Calculated properties

Crystal	Functional	Cell volume per atom [Å³/atom]	observed
AuCu3-type In3Y	PBEsol	23.8	volume = 24.33 Å³/atom (diffraction)